Relaxed structures from a DFT study of interstitial Ar in Pb2ZrTiO6 (R3m)

They can include metastable forms and reference structures, such as a clean host or a free molecule. Learned potentials proposed many of the starting structures, and made any amorphous part.

A periodic cell (ArO36Pb12Ti6Zr6), relaxed in r2SCAN with forces of up to 0.12 eV/Å left:
61
Lattice="5.7339 -6.621 -4.7477 -2.867 8.2762 -4.7477 5.7339 6.621 4.7477" pbc="T T T"
O 4.179 2.401 -7.535
Pb 2.283 4.727 -7.166
Ti 2.944 1.634 -6.21
O 5.523 -1.628 -5.388
O 4.251 5.863 -5.344
O 2.771 3.268 -5.206
O 1.283 5.717 -5.21
O 4.173 0.791 -5.131
Pb 5.914 3.483 -5.148
O 7.019 5.798 -5.018
Pb 3.06 -1.513 -4.869
Pb 0.058 3.254 -4.778
Zr 2.921 5.025 -4.033
Zr 8.635 5.039 -3.892
Zr 5.793 0.088 -3.832
Ar 7.325 -2.28 -3.599
O 4.329 -1 -2.812
O 1.366 4.038 -2.81
O 7.139 3.96 -2.799
O 4.307 4.163 -2.772
O 1.401 8.842 -2.821
O 4.158 9.015 -2.822
O 7.142 9.082 -2.787
O 5.409 1.74 -2.737
Pb 8.674 1.772 -2.652
O 2.748 6.592 -2.728
O 8.464 6.661 -2.684
Pb 5.991 6.874 -2.624
Pb 2.913 1.829 -2.528
Pb 0.22 6.642 -2.533
O 0.432 11.272 -2.412
O 7.222 -0.171 -2.322
Ti 5.789 3.339 -1.627
Ti 2.86 8.362 -1.597
Ti 2.756 -1.593 -1.495
Ti -0.013 3.349 -1.541
Ti 8.654 -1.519 -1.394
Pb 3.337 5.231 -0.855
O 1.287 2.322 -0.552
O 7.027 2.32 -0.562
O 2.697 9.971 -0.589
O 2.914 -0.017 -0.532
Pb 5.712 0.119 -0.471
O 4.22 2.547 -0.458
O 9.964 2.47 -0.532
O 5.716 4.932 -0.512
O 1.386 7.442 -0.474
O 4.208 7.461 -0.481
O 7.099 7.508 -0.496
O 4.191 12.526 -0.527
O 8.768 -0.103 -0.249
Pb -0.037 0.245 -0.119
Zr 2.89 1.643 0.85
Zr 8.449 1.707 0.807
Zr 5.765 6.619 0.853
O 4.355 10.672 1.844
O 8.546 3.371 1.95
O 7.29 5.803 1.908
O 5.621 8.343 1.895
O 4.265 5.653 2.046
Pb 5.587 3.432 2.16

A periodic cell (ArO78Pb26Ti13Zr13), relaxed in r2SCAN:
131
Lattice="11.4679 -3.3105 4.7477 8.6009 1.6552 -9.4954 2.867 8.2762 9.4954" pbc="T T T"
O 9.933 2.509 -7.52
Ti 8.599 1.642 -6.271
O 7.165 0.808 -5.26
O 12.927 0.776 -5.297
O 10.049 0.899 -5.251
O 15.8 0.935 -5.265
O 8.483 3.301 -5.334
Pb 11.423 3.253 -4.825
Zr 11.424 -0.048 -3.872
Zr 8.58 4.947 -3.886
Zr 17.167 0.025 -3.842
O 7.09 3.873 -2.989
O 18.651 -0.986 -2.876
O 10.071 3.948 -2.871
O 12.827 4.096 -2.877
O 12.951 -0.899 -2.825
O 15.648 -0.797 -2.783
O 5.744 1.65 -2.769
O 11.593 1.706 -2.845
O 17.376 1.757 -2.833
Pb 14.198 1.542 -2.452
Pb 8.496 1.75 -2.508
Pb 11.966 6.294 -2.385
Ti 14.294 -1.674 -1.46
Ti 11.454 3.219 -1.492
Ti 17.13 3.24 -1.522
Ti 5.72 3.282 -1.506
O 2.843 0.015 -0.597
O 15.818 2.389 -0.551
O 7.257 2.547 -0.573
O 12.937 2.47 -0.556
O 17.169 4.946 -0.575
O 8.497 -0.035 -0.54
O 14.237 -0.021 -0.503
O 10.098 2.379 -0.532
O 4.386 2.494 -0.48
O 18.692 2.565 -0.534
O 11.457 4.894 -0.537
O 12.971 7.389 -0.524
O 9.982 7.547 -0.506
Pb 8.547 5.037 -0.271
Pb 17.216 -0.069 -0.079
Pb 11.543 0.021 -0.055
Pb 5.744 0.014 -0.026
Pb 14.351 5.003 0.021
Zr 2.822 1.6 0.886
Zr 8.609 1.673 0.891
Zr 14.352 1.679 0.912
Zr 17.244 6.612 0.898
Zr 11.422 6.693 0.861
O 11.773 -1.522 1.818
O 10.069 0.594 1.874
O 4.349 0.704 1.865
O 15.843 0.706 1.908
O 7.029 0.854 1.859
O 12.808 0.872 1.92
O 2.999 3.368 1.868
O 14.417 3.443 1.869
O 7.26 5.689 1.901
O 10.004 5.71 1.896
O 12.932 5.69 1.855
O 18.756 5.659 1.9
O 15.656 5.843 1.884
O 8.726 3.328 1.982
O 11.533 8.324 1.998
Pb 11.4 3.563 2.137
Pb 5.651 3.222 2.227
Pb 8.641 -1.596 2.251
Pb 14.263 -1.583 2.255
Pb 17.356 3.3 2.265
Pb 14.297 8.214 2.319
Pb 8.574 8.368 2.308
O 19.679 2.934 2.365
Ti 5.727 -0.052 3.248
Ti 11.476 0.017 3.222
Ti 8.567 4.975 3.186
Ti 14.379 4.938 3.257
Ti 19.974 5.075 3.367
O 5.654 1.649 4.135
O 17.323 1.686 4.12
O 12.964 4.066 4.145
O 10.112 -1.006 4.16
O 12.964 -0.777 4.175
O 11.357 1.575 4.218
O 7.274 4.055 4.233
O 4.38 4.189 4.178
O 10.126 4.208 4.163
O 15.776 4.189 4.237
O 8.649 6.596 4.185
O 14.277 6.624 4.175
O 18.58 4.255 4.32
O 19.805 6.604 4.374
Pb 5.545 6.575 4.636
Pb 11.326 6.596 4.639
Pb 14.363 1.593 4.695
Pb 8.662 1.708 4.652
Pb 17.198 6.574 4.751
Zr 5.803 3.207 5.547
Zr 11.513 3.296 5.463
Zr 17.21 3.301 5.64
Zr 8.561 8.259 5.621
O 7.266 2.312 6.607
O 12.986 2.353 6.604
O 15.7 2.367 6.561
O 9.982 2.518 6.621
O 4.342 7.301 6.608
O 7.085 7.294 6.634
O 10.087 7.285 6.607
O 5.766 4.956 6.654
O 11.585 4.976 6.651
O 17.224 5.038 6.698
O 12.795 7.4 6.688
Pb 8.377 5.115 6.944
Pb 11.457 -0.028 7.048
Pb 14.28 4.946 7.061
Ti 14.352 1.606 7.951
Ti 5.75 6.666 8.01
Ti 11.474 6.697 7.975
Pb 10.965 3.531 8.571
O 14.509 3.321 8.804
O 13.003 0.646 8.884
O 10.025 5.727 8.889
O 7.183 5.83 8.948
O 12.88 5.774 8.998
O 15.777 5.771 8.977
O 18.642 5.817 8.972
Zr 14.285 4.994 10.413
Ar 12.701 2.698 10.592
O 8.674 6.704 11.392
O 12.927 4.781 11.937
Pb 14.192 5.034 13.998

A periodic cell (ArO78Pb26Ti13Zr13), relaxed in r2SCAN:
131
Lattice="11.4679 -3.3105 4.7477 8.6009 1.6552 -9.4954 2.867 8.2762 9.4954" pbc="T T T"
O 9.956 2.416 -7.66
Ti 8.596 1.747 -6.297
O 10.065 0.82 -5.361
O 7.217 0.829 -5.284
O 12.947 0.824 -5.278
O 15.783 0.796 -5.33
O 8.69 3.302 -5.318
Pb 11.422 3.236 -4.821
Zr 11.455 -0.029 -3.862
Zr 17.224 0.036 -3.886
Zr 8.604 4.976 -3.892
O 5.47 1.825 -2.992
O 15.703 -0.851 -2.897
O 18.73 -0.87 -2.857
O 11.426 1.727 -2.889
O 17.176 1.769 -2.862
O 7.121 3.975 -2.89
O 12.849 3.987 -2.9
O 10.176 4.144 -2.913
O 13.007 -0.829 -2.845
Pb 11.415 6.67 -2.556
Pb 14.276 1.628 -2.458
Pb 8.552 1.659 -2.534
O 7.129 -0.242 -2.392
Ti 5.745 3.355 -1.559
Ti 14.328 -1.664 -1.498
Ti 17.203 3.244 -1.51
Ti 11.446 3.302 -1.525
O 2.837 -0.003 -0.594
O 14.41 0.009 -0.551
O 7.109 2.311 -0.649
O 12.87 2.428 -0.591
O 18.597 2.442 -0.556
O 4.294 2.48 -0.599
O 10.017 2.541 -0.558
O 15.733 2.515 -0.584
O 17.177 4.929 -0.559
O 11.543 4.957 -0.618
O 9.998 7.397 -0.626
O 12.852 7.477 -0.632
O 8.813 -0.02 -0.418
Pb 5.889 0.052 -0.297
Pb 17.107 -0.001 -0.106
Pb 8.513 5.069 -0.14
Pb 11.472 0.006 -0.021
Pb 14.31 4.993 -0.043
Zr 11.417 6.62 0.709
Zr 2.925 1.651 0.87
Zr 8.631 1.696 0.856
Zr 14.335 1.678 0.864
O 7.117 0.704 1.838
O 8.422 3.438 1.822
O 7.24 5.77 1.805
O 12.953 5.806 1.848
O 4.347 0.706 1.933
O 12.862 0.745 1.898
O 10.136 0.842 1.92
O 15.873 0.896 1.894
O 2.946 3.359 1.914
O 14.213 3.438 1.872
O 9.967 5.705 1.852
O 15.715 5.684 1.85
O 18.686 5.701 1.909
O 11.43 8.329 1.852
O 11.464 -1.576 1.953
O 19.989 3.323 1.951
Pb 14.435 -1.629 2.247
Pb 5.809 3.384 2.223
Pb 17.38 3.431 2.216
Pb 14.657 8.413 2.18
Pb 8.705 -1.515 2.279
Pb 11.499 3.345 2.291
Pb 8.541 8.311 2.274
Ti 5.789 0.016 3.202
Ti 14.431 4.939 3.185
Ti 8.588 4.974 3.165
Ti 20.069 5.037 3.179
Ti 11.53 0.02 3.264
Pb 11.97 6.918 3.789
O 5.782 1.67 4.114
O 9.932 3.959 4.072
O 7.096 4.204 4.126
O 14.363 6.631 4.137
O 8.446 6.662 4.072
O 10.05 -0.78 4.197
O 17.297 1.602 4.205
O 11.555 1.673 4.174
O 15.75 4.096 4.163
O 18.625 4.149 4.172
O 4.241 4.17 4.221
O 12.863 4.239 4.183
O 20.111 6.622 4.176
O 12.91 -0.791 4.253
Pb 11.522 -3.267 4.694
Pb 14.35 1.585 4.651
Pb 8.676 1.731 4.668
Pb 5.863 6.585 4.65
Pb 17.263 6.756 4.68
Zr 5.652 3.246 5.54
Zr 11.531 3.34 5.605
Zr 17.179 3.372 5.597
Zr 8.648 8.311 5.611
Ar 10.333 5.925 5.801
O 12.983 2.212 6.483
O 10.008 2.405 6.607
O 15.683 2.438 6.624
O 7.267 2.481 6.579
O 5.759 5.002 6.621
O 17.259 5.082 6.642
O 4.387 7.324 6.601
O 12.79 7.322 6.633
O 7.093 7.393 6.597
Pb 11.534 0.123 6.969
Pb 14.269 4.964 7.008
O 11.966 4.597 7.143
Pb 8.116 4.686 7.088
Ti 14.352 1.656 7.949
Ti 5.693 6.656 7.968
Ti 11.598 6.695 8.099
O 12.843 0.893 8.887
O 14.21 3.349 8.854
O 18.672 5.843 8.898
O 7.087 5.748 8.968
O 15.82 5.813 8.987
O 10.107 5.857 8.969
O 12.997 5.956 9.082
Pb 11.582 3.361 9.206
Zr 8.681 4.99 10.319
Zr 14.382 4.981 10.382
O 12.843 4.023 11.349
O 8.534 6.642 11.439

A periodic cell (ArO36Pb12Ti6Zr6, charge -2, atomic moments summing to 1.7 μB), relaxed in r2SCAN with forces of up to 0.19 eV/Å left:
61
Lattice="5.7339 -6.621 -4.7477 -2.867 8.2762 -4.7477 5.7339 6.621 4.7477" pbc="T T T"
O 4.154 2.453 -7.751
Ti 2.828 1.611 -6.314
Pb 4.53 4.305 -6.241
O 5.588 -1.627 -5.365
O 4.31 0.906 -5.279
O 7.085 5.852 -5.306
O 1.263 5.873 -5.18
O 2.59 3.267 -5.13
Pb 0.014 3.396 -4.872
O 4.241 6.196 -4.81
Pb 6.3 2.801 -4.618
Zr 5.707 -0.216 -3.875
Zr 8.582 5.004 -3.926
Zr 2.753 5.002 -3.839
Ar 5.311 -3.273 -3.044
O 4.132 8.953 -2.984
O 3.967 -0.775 -2.924
O 8.597 6.682 -2.851
O 5.666 1.603 -2.775
Pb 3.094 1.747 -2.778
O 4.216 4.018 -2.819
O 7.035 4.136 -2.764
O 1.195 4.156 -2.83
O 7.036 8.863 -2.818
O 1.34 8.998 -2.759
O 7.06 -1 -2.684
Pb 5.741 6.683 -2.704
O 2.622 6.637 -2.64
Pb 8.817 1.699 -2.528
Pb 0.01 6.661 -2.473
Ti 2.918 8.243 -1.659
Ti 8.675 -1.488 -1.607
Ti 0.014 3.297 -1.558
Ti 2.829 -1.697 -1.539
Ti 5.73 3.336 -1.508
O 4.26 2.382 -0.691
O 4.351 7.514 -0.673
O 2.636 -0.03 -0.621
O 8.42 0.178 -0.625
O 9.953 2.449 -0.614
O 1.364 2.487 -0.599
O 2.838 9.901 -0.571
O 5.485 4.903 -0.485
O 7.237 7.269 -0.465
O 4.211 12.424 -0.537
Pb 5.981 -0.054 -0.377
O 7.042 2.573 -0.445
O 1.464 7.39 -0.381
Pb 0.141 0.032 -0.168
Pb 2.986 4.937 -0.225
Pb 8.491 5.076 -0.155
Zr 2.972 1.567 0.64
Zr 8.606 1.688 0.84
Zr 5.72 6.666 0.781
O 3.124 3.455 1.588
O 4.028 5.995 1.777
O 5.623 8.401 1.849
O 6.997 5.6 1.897
O 4.28 10.686 1.866
O 8.341 3.349 1.969
Pb 5.806 3.365 2.191

A periodic cell (ArO78Pb26Ti13Zr13, charge +2), relaxed in r2SCAN:
131
Lattice="11.4679 -3.3105 4.7477 8.6009 1.6552 -9.4954 2.867 8.2762 9.4954" pbc="T T T"
O 9.946 2.456 -7.586
Ti 8.592 1.642 -6.221
O 7.165 0.847 -5.286
O 10.058 0.841 -5.299
O 8.621 3.308 -5.263
O 12.948 0.816 -5.229
O 15.735 0.822 -5.233
Pb 11.402 3.326 -4.758
Pb 14.341 -0.809 -4.517
Zr 11.339 0.027 -3.854
Zr 17.344 0 -3.86
Zr 8.564 4.973 -3.797
O 5.757 1.67 -2.861
O 17.31 1.76 -2.859
O 12.83 4.07 -2.855
O 18.742 -0.886 -2.797
O 12.968 -0.782 -2.815
O 15.709 -0.781 -2.812
O 11.395 1.76 -2.832
O 7.158 3.938 -2.766
O 10.139 4.132 -2.848
Pb 8.442 1.668 -2.467
Pb 11.608 6.493 -2.481
Pb 14.305 1.811 -2.36
Ti 11.427 3.284 -1.481
Ti 17.226 3.289 -1.493
Ti 5.726 3.373 -1.46
Ti 14.349 -1.681 -1.441
O 15.732 2.494 -0.581
O 18.717 2.526 -0.586
O 12.85 7.476 -0.557
O 2.772 -0.018 -0.538
O 8.624 -0.025 -0.542
O 14.318 -0.018 -0.488
O 4.344 2.32 -0.548
O 7.11 2.333 -0.534
O 12.888 2.468 -0.546
O 9.995 2.556 -0.515
O 11.516 4.964 -0.547
O 10.068 7.46 -0.496
Pb 5.762 0.232 -0.207
Pb 14.347 4.881 -0.058
Pb 17.203 -0.175 -0.016
Pb 11.563 -0.007 -0.045
Pb 8.613 4.925 -0.014
Zr 8.63 1.619 0.873
Zr 14.394 1.644 0.939
Zr 2.858 1.651 0.895
Zr 11.487 6.594 0.897
Ar 17.203 3.065 1.788
O 15.726 5.763 1.843
O 18.694 5.794 1.827
O 11.462 -1.53 1.883
O 4.38 0.741 1.902
O 7.096 0.736 1.901
O 10.159 0.848 1.909
O 12.812 0.811 1.886
O 2.937 3.417 1.877
O 8.557 3.399 1.879
O 14.181 3.423 1.897
O 20.206 3.45 1.889
O 9.935 5.741 1.865
O 7.249 5.75 1.934
O 13.048 5.818 1.91
O 11.488 8.365 1.906
O 15.792 0.618 1.973
Pb 11.443 3.102 2.245
Pb 8.591 -1.755 2.31
Pb 14.407 -1.653 2.3
Pb 5.745 3.397 2.287
Pb 8.609 8.228 2.299
Pb 14.35 8.215 2.314
Ti 5.734 0.108 3.118
Ti 20.28 4.939 3.238
Ti 11.498 -0.042 3.252
Ti 8.629 4.923 3.251
Ti 14.158 4.947 3.252
Pb 17.221 5.337 3.322
O 5.745 1.674 4.146
O 10.036 -0.814 4.182
O 12.936 -0.797 4.196
O 11.482 1.65 4.186
O 10.028 4.126 4.198
O 15.702 4.117 4.239
O 18.712 4.105 4.245
O 4.322 4.168 4.193
O 7.182 4.16 4.219
O 8.652 6.614 4.174
O 14.35 6.622 4.177
O 20.06 6.619 4.184
O 12.87 4.168 4.254
O 17.158 1.483 4.426
Pb 8.603 1.601 4.705
Pb 14.392 1.619 4.736
Pb 5.679 6.536 4.727
Pb 11.383 6.547 4.716
Zr 11.491 3.248 5.628
Zr 5.752 3.284 5.607
Zr 8.579 8.188 5.638
Zr 17.219 3.294 5.704
O 7.229 2.37 6.626
O 9.893 2.494 6.61
O 5.642 5.037 6.632
O 11.362 5.031 6.612
O 12.816 7.314 6.64
O 4.345 7.384 6.626
O 10.14 7.421 6.636
O 12.975 2.404 6.677
O 15.657 2.496 6.674
O 17.183 5.066 6.699
O 7.033 7.401 6.655
Pb 8.764 4.799 6.89
Pb 14.447 4.919 7.029
Pb 11.502 -0.059 7.117
Ti 14.318 1.648 8.034
Ti 5.691 6.635 7.979
Ti 11.533 6.624 7.997
O 8.621 3.33 8.852
O 7.073 5.782 8.932
O 10.046 5.793 8.879
O 12.891 5.758 8.937
O 18.674 5.845 8.95
O 12.931 0.783 8.964
O 14.331 3.303 8.967
O 15.751 5.824 8.952
Pb 11.434 3.229 9.43
Pb 3.017 8.184 9.456
Zr 8.579 5.163 10.117
Zr 14.331 4.975 10.368
O 12.785 4.179 11.423
O 8.603 6.659 11.446

A periodic cell (ArO78Pb26Ti13Zr13, charge -2), relaxed in r2SCAN with forces of up to 0.11 eV/Å left:
131
Lattice="11.4679 -3.3105 4.7477 8.6009 1.6552 -9.4954 2.867 8.2762 9.4954" pbc="T T T"
O 9.86 2.59 -7.63
Ti 8.583 1.614 -6.256
O 7.23 0.728 -5.29
O 12.875 0.803 -5.318
O 10.059 0.939 -5.319
O 15.754 0.934 -5.279
O 8.437 3.275 -5.342
Pb 11.497 3.219 -4.879
Zr 8.634 4.87 -4.006
Zr 11.467 -0.028 -3.89
Zr 17.203 0.039 -3.876
O 18.609 -1.004 -2.874
O 15.624 -0.861 -2.881
O 5.888 1.741 -2.921
O 11.501 1.737 -2.865
O 17.227 1.778 -2.87
O 10.075 4.012 -2.907
O 12.766 4.139 -2.873
O 12.882 -0.943 -2.825
O 7.058 4.187 -2.841
Pb 8.527 1.596 -2.466
Pb 14.387 1.641 -2.475
Pb 11.395 6.56 -2.536
Ti 11.509 3.255 -1.58
Ti 17.207 3.304 -1.559
Ti 14.337 -1.664 -1.515
Ti 5.675 3.247 -1.454
O 4.324 2.15 -0.67
O 15.732 2.388 -0.677
O 17.097 5.016 -0.666
O 8.526 0.002 -0.595
O 14.196 0.032 -0.575
O 7.171 2.502 -0.556
O 12.896 2.519 -0.582
O 18.694 2.578 -0.65
O 11.35 4.936 -0.561
O 10.126 7.578 -0.63
O 2.66 -0.071 -0.527
O 10.021 2.481 -0.539
O 12.991 7.274 -0.54
Pb 5.701 -0.109 -0.071
Pb 11.575 -0.062 -0.092
Pb 14.227 5.076 -0.056
Pb 17.203 -0.06 -0.017
Pb 8.988 4.566 0.045
Zr 2.881 1.632 0.847
Zr 8.591 1.531 0.871
Zr 14.358 1.656 0.856
Zr 17.23 6.547 0.887
Zr 11.438 6.668 0.852
Ar 16.769 3.365 1.548
O 20.528 3.418 1.524
O 12.751 0.849 1.811
O 3.039 3.42 1.773
O 11.553 8.405 1.848
O 11.501 -1.568 1.924
O 15.722 0.577 1.89
O 4.312 0.663 1.855
O 10.05 0.666 1.904
O 7.018 0.785 1.877
O 8.619 3.34 1.894
O 14.114 3.383 1.934
O 12.858 5.702 1.873
O 9.834 5.848 1.87
O 15.525 5.883 1.854
O 7.049 5.619 2.015
O 18.662 5.675 1.962
Pb 14.354 -1.665 2.238
Pb 8.645 -1.605 2.246
Pb 5.819 3.345 2.204
Pb 8.581 8.304 2.195
Pb 11.673 3.295 2.271
Pb 14.399 8.217 2.265
Ti 5.715 -0.015 3.247
Ti 11.475 0.011 3.234
Ti 20.212 5.21 3.195
Pb 18.692 3.016 3.308
Ti 8.586 4.973 3.279
Ti 14.376 4.959 3.26
O 11.43 1.699 4.137
O 20.034 6.859 4.124
O 12.96 -0.745 4.15
O 5.589 1.644 4.164
O 7.22 4 4.192
O 10.017 4.226 4.212
O 12.881 4.174 4.23
O 4.361 4.255 4.154
O 8.428 6.584 4.234
O 14.19 6.648 4.163
O 10.106 -0.789 4.26
O 15.735 4.257 4.279
O 16.794 1.331 4.461
Pb 8.598 1.703 4.649
Pb 17.316 6.559 4.642
Pb 11.498 -3.216 4.698
Pb 14.385 1.648 4.65
Pb 5.756 6.575 4.712
Pb 11.517 6.576 4.685
O 18.721 4.684 4.851
Zr 5.717 3.289 5.581
Zr 11.464 3.314 5.598
Zr 8.601 8.24 5.607
Zr 17.15 3.322 5.727
O 7.179 2.346 6.576
O 9.852 2.501 6.554
O 15.464 2.603 6.635
O 5.89 5.052 6.594
O 11.494 5.056 6.649
O 4.285 7.255 6.644
O 10.05 7.335 6.65
O 12.739 7.461 6.587
O 12.81 2.286 6.684
O 6.996 7.541 6.656
O 17.031 5.023 6.849
Pb 11.52 0.041 6.939
Pb 8.556 4.939 7.038
Pb 14.435 4.993 7.02
Ti 14.341 1.64 7.949
Ti 5.705 6.608 8
Ti 11.459 6.574 7.984
O 12.993 0.565 8.784
O 7.194 5.88 8.932
O 12.918 5.877 8.93
O 14.155 3.261 8.975
O 10.052 5.77 8.982
O 15.738 5.84 9.024
O 18.658 5.91 8.959
Pb 11.579 3.288 9.319
Zr 14.367 4.977 10.353
O 12.718 4.316 11.306
O 8.612 6.656 11.4

A periodic cell (ArO78Pb26Ti13Zr13, charge +1, atomic moments summing to 0.9 μB), relaxed in r2SCAN:
131
Lattice="11.4679 -3.3105 4.7477 8.6009 1.6552 -9.4954 2.867 8.2762 9.4954" pbc="T T T"
O 9.974 2.436 -7.58
Ti 8.608 1.635 -6.232
O 10.024 0.799 -5.294
O 7.138 0.877 -5.311
O 12.907 0.878 -5.251
O 15.776 0.885 -5.251
O 8.621 3.305 -5.277
Pb 11.436 3.332 -4.774
Pb 14.349 -0.799 -4.473
Zr 11.359 0.028 -3.855
Zr 17.337 0.002 -3.861
Zr 8.578 4.979 -3.817
O 5.737 1.683 -2.877
O 17.334 1.763 -2.87
O 12.847 4.041 -2.868
O 10.148 4.138 -2.863
O 18.779 -0.859 -2.834
O 11.368 1.762 -2.847
O 7.17 3.94 -2.778
O 12.934 -0.77 -2.742
O 15.768 -0.772 -2.736
Pb 8.484 1.682 -2.467
Pb 11.615 6.525 -2.48
Pb 14.304 1.842 -2.369
Ti 11.425 3.297 -1.488
Ti 17.231 3.292 -1.509
Ti 5.739 3.373 -1.479
Ti 14.354 -1.666 -1.422
O 8.667 -0.026 -0.556
O 4.35 2.325 -0.557
O 7.119 2.324 -0.553
O 12.872 2.442 -0.557
O 15.732 2.491 -0.597
O 18.712 2.515 -0.595
O 11.511 4.963 -0.556
O 2.803 -0.021 -0.543
O 14.338 -0.036 -0.451
O 9.994 2.547 -0.538
O 12.9 7.448 -0.542
O 10.126 7.479 -0.539
Pb 5.744 0.234 -0.195
Pb 14.362 4.923 -0.05
Pb 17.216 -0.178 -0.047
Pb 11.543 0.011 -0.049
Pb 8.584 4.971 -0.03
Zr 8.621 1.63 0.87
Zr 14.394 1.648 0.931
Zr 2.866 1.659 0.889
Zr 11.492 6.596 0.897
Ar 17.204 3.064 1.761
O 9.913 5.764 1.844
O 15.675 5.777 1.764
O 18.747 5.799 1.755
O 11.472 -1.526 1.872
O 4.407 0.746 1.865
O 7.097 0.725 1.871
O 12.82 0.817 1.89
O 10.163 0.853 1.894
O 2.947 3.411 1.881
O 8.564 3.401 1.877
O 14.175 3.428 1.887
O 20.221 3.445 1.878
O 7.229 5.735 1.944
O 13.011 5.804 1.934
O 11.462 8.37 1.892
O 15.792 0.64 1.984
Pb 11.435 3.114 2.245
Pb 8.572 -1.752 2.308
Pb 14.433 -1.635 2.289
Pb 5.722 3.439 2.268
Pb 8.61 8.233 2.293
Pb 14.405 8.197 2.315
Ti 5.739 0.111 3.136
Ti 11.507 -0.043 3.246
Ti 8.628 4.924 3.246
Ti 20.277 4.925 3.235
Ti 14.169 4.927 3.256
Pb 17.225 5.316 3.317
O 5.748 1.687 4.133
O 10.05 -0.823 4.17
O 12.931 -0.816 4.193
O 11.481 1.651 4.179
O 10.029 4.125 4.184
O 4.315 4.152 4.204
O 7.186 4.166 4.222
O 12.839 4.183 4.237
O 8.662 6.617 4.17
O 14.402 6.609 4.174
O 20.042 6.613 4.178
O 15.63 4.026 4.263
O 18.803 4.027 4.271
O 17.184 1.478 4.415
Pb 8.609 1.588 4.687
Pb 14.432 1.661 4.723
Pb 11.404 6.54 4.702
Pb 5.689 6.561 4.721
Zr 11.49 3.245 5.627
Zr 5.761 3.296 5.599
Zr 8.596 8.197 5.63
Zr 17.224 3.314 5.693
O 7.232 2.351 6.607
O 9.901 2.491 6.608
O 5.661 5.036 6.629
O 11.362 5.031 6.599
O 12.828 7.293 6.615
O 4.351 7.369 6.634
O 7.043 7.4 6.631
O 10.157 7.433 6.629
O 13.006 2.424 6.657
O 15.703 2.455 6.688
O 17.195 5.088 6.663
Pb 8.76 4.828 6.899
Pb 14.432 4.954 7.036
Pb 11.495 -0.061 7.102
Ti 14.321 1.654 8.029
Ti 5.713 6.639 7.981
Ti 11.533 6.632 7.986
O 8.622 3.332 8.833
O 12.932 0.781 8.948
O 12.907 5.746 8.916
O 7.128 5.8 8.891
O 10.05 5.806 8.862
O 14.344 3.298 8.967
O 15.774 5.788 8.956
O 18.661 5.811 8.957
Pb 11.449 3.262 9.43
Pb 3.013 8.201 9.461
Zr 8.597 5.144 10.132
Zr 14.34 4.977 10.373
O 12.811 4.172 11.422
O 8.596 6.638 11.466

A periodic cell (ArO36Pb12Ti6Zr6), relaxed in r2SCAN:
61
Lattice="5.7339 -6.621 -4.7477 -2.867 8.2762 -4.7477 5.7339 6.621 4.7477" pbc="T T T"
O 4.325 2.318 -7.557
Ti 2.756 1.724 -6.247
O 2.913 3.295 -5.275
O 1.287 5.626 -5.302
O 7.026 5.631 -5.306
O 5.641 -1.704 -5.206
O 4.147 0.761 -5.209
Pb 5.719 3.424 -5.218
O 4.219 5.859 -5.204
Pb -0.029 3.554 -4.868
Pb 2.917 -1.709 -4.772
Zr 5.783 0.055 -4.03
Zr 2.89 4.957 -3.895
Zr 8.453 5.017 -3.938
Ar 1.591 7.651 -3.604
O 4.235 -0.927 -2.806
O 7.171 -0.803 -2.768
O 4.269 3.877 -2.826
O 1.314 4.057 -2.79
O 7.026 4.052 -2.827
O 8.546 6.686 -2.798
O 7.285 9.117 -2.838
O 5.619 1.625 -2.73
O 4.26 8.966 -2.702
Pb 8.864 1.91 -2.626
Pb 5.586 6.746 -2.599
Pb 5.781 -3.139 -2.528
Pb 3.084 1.681 -2.533
O 3.301 6.306 -2.404
Pb -0.586 6.38 -2.411
O 1.485 9.766 -2.319
Ti 8.657 -1.632 -1.627
Ti 5.729 3.397 -1.608
Ti 2.857 -1.619 -1.542
Ti 0.081 3.285 -1.47
Ti 2.921 8.412 -1.396
Pb 6.198 0.267 -0.859
O 2.656 0.025 -0.637
O 5.563 5.002 -0.589
O 1.383 7.516 -0.595
O 8.574 -0.034 -0.515
O 4.257 2.48 -0.477
O 7.072 2.493 -0.486
O 9.971 2.54 -0.497
O 7.063 7.556 -0.526
O 4.235 12.401 -0.527
O 1.311 2.447 -0.386
Pb 3.042 5.139 -0.401
O 4.15 7.459 -0.264
O 3.031 9.83 -0.249
Pb 0.194 0.14 -0.122
Zr 2.926 1.746 0.919
Zr 8.627 1.654 0.854
Zr 5.767 6.688 0.856
O 7.225 5.702 1.845
O 8.487 3.377 1.897
O 2.54 3.401 2.006
O 4.271 5.614 1.952
O 4.282 10.736 1.961
Pb 5.805 3.421 2.099
O 5.6 8.311 2.064
